Simulation summary

Formula  Space group  System  experiment  Method  Average volume per atom [Å³/atom]
Zr2Nb3C2N3  I4mm  -3% equibiaxial strain in (100)  -  GGA-PBE  11.2
CdAl2Te4  I-4  at 4 GPa  -  GGA-PBEsol  28.6
Hf2Zr3O10  C2/m  -  -  GGA-PBEsol  10.7
Hf6CN3  Pm  -  -  r²SCAN  14.0
Li3AgC2O6  C2/m  at 12 GPa  -  PET-OMAD-S (machine-learned potential)  8.6
Si2C3  R3m  -  -  rVV10  10.3
MgZn5S6  Pmm2  -  -  GGA-PBE  20.8
gamma-Cu3Sn  -  at 3 GPa  Cu3Sn (Cmcm) at ambient pressure: volume = 14.27 Å³/atom (293 K, diffraction)  PET-OMat-S (machine-learned potential)  14.2